Computed values

MACE-MPA-0 (machine-learned potential) run on YLuTa2O8 (space group No. 5) finished: G_VRH = 71.07 GPa, Young's modulus (Voigt–Reuss–Hill average) = 185.3 GPa, Voigt-Reuss-Hill Poisson ratio ν_VRH = 0.304, longitudinal sound speed in the polycrystalline material = 5.460 km/s, speed of sound (shear waves, polycrystal) = 2.898 km/s, ΘD (elastic) = 417.4 K
LAK run on ordered Hf0.4Zr0.6S1.4Se0.6 (space group No. 156), +3% biaxial strain parallel to (0001) finished: electron band mass = 0.99 m_0
DFT (PBEsol) run on NbTaC2 (space group P4/mmm) finished: ΔHf = -0.65 eV atom⁻¹
DFT (PBEsol) run on Pd5InAs (space group No. 123), +1.5% biaxial strain parallel to (001) finished: strain along the (001) plane normal = -1.546 %
DFT-LDA run on Pt4Au3 (space group No. 160) finished: ΔHf = 0.02 eV atom⁻¹
DFT (PBEsol) run on SrHfP2 (space group No. 166), pressurized to 0.5 GPa (remark: without LO-TO splitting) finished: highest optical phonon frequency at Γ = 328 1/cm
DFT (PBE) run on Li2Be2CTe (space group No. 99), pressurized to 15 GPa finished: electronic density of states near the Fermi level (within about 0.2 eV) = 0.170 states/eV per atom
DFT (PBE) run on KHAs2O6 (space group No. 14), +2.4% biaxial strain parallel to (100) finished: total energy per atom referenced to zero strain = 3.356 meV/atom, avg. in-plane stress (+ = tension) = 1.711 GPa
r2SCAN+rVV10 run on 6R-PbI2 (space group R-3m) finished: lowest zone-center optical phonon frequency (negative if imaginary) = 59.97 1/cm
DFT (PBEsol) run on CaZn2NSb (space group Pmmm), at 3 GPa finished: electronic density of states near the Fermi level (within about 0.2 eV) = 0.274 states/eV per atom
DFT (PBEsol) run on Ni3Si5Sb (space group No. 156) finished: ΔHf = -0.34 eV atom⁻¹
vdW-DF-cx run on α-calcium, pressurized to 8 GPa finished: average volume per atom = 30.5 Å3/atom; vs measured: Ca (Fm-3m) at ambient pressure: volume 43.34 Å³/atom (diffraction)
DFT (PBE) run on SnSi5 (space group No. 156), -0.5% biaxial strain parallel to (0001) (remark: without LO-TO splitting) finished: highest optical phonon frequency at Γ = 479 1/cm
HSE06@PBE run on Pb2LaNbO6 (space group No. 25) finished: calculated smallest direct gap = 3.126 eV
DFT (PBE) run on Na3H6AsO7 (space group No. 146) finished: ΔHf = -1.36 eV atom⁻¹
HSE06@PBE run on Li4NCl (space group No. 166), -2% biaxial strain parallel to (0001) finished: calculated smallest direct gap = 3.169 eV
hybrid DFT (HSE06) run on cubic cesium manganese fluoride (space group No. 221) (remark: not the ground state) finished: magnetic moment = 1.00 μB/atom
PBE+D3(BJ) run on Al3Sn (space group No. 139) (remark: without LO-TO splitting) finished: highest optical phonon frequency at Γ = 253 1/cm
PET-OMat-S (machine-learned potential) run on tetragonal BaTiO3 (space group P4mm), -1% biaxial strain in the (001) plane finished: lowest zone-center optical phonon frequency (negative if imaginary) = -27.05 1/cm
DFT (PBE) run on zirconium ditelluride (space group No. 164), pressurized to 3 GPa finished: electronic density of states near the Fermi level (within about 0.2 eV) = 0.356 states/eV per atom, average Fermi velocity = 5.901 10⁵ m/s
DFT (PBEsol) run on quartz (silica) (space group No. 154) finished: ΔHf = -2.86 eV atom⁻¹; vs measured: formation enthalpy -910.86 kJ/mol (trigonal, 298 K)
DFT (PBEsol) run on Ba3Sr3Mn2N6 (space group P-6), +3% biaxial strain in the (0001) plane finished: electronic density of states near the Fermi level (within about 0.4 eV) = 0.449 states/eV per atom, spin polarization near EF = 55.27 %, highest spin moment of any atom = 1.075 Bohr magnetons, total energy per atom referenced to zero strain = 4.511 meV/atom, avg. in-plane stress (+ = tension) = 1.088 GPa
PET-OMAD-S (machine-learned potential) run on ordered Mg0.75Zn0.25O (space group No. 221), +1.2% shear, axes [001] and [110] (remark: without LO-TO splitting) finished: highest optical phonon frequency at Γ = 522 1/cm
DFT (PBEsol) run on IrCuAl3 (space group No. 156) finished: ΔHf = -0.58 eV atom⁻¹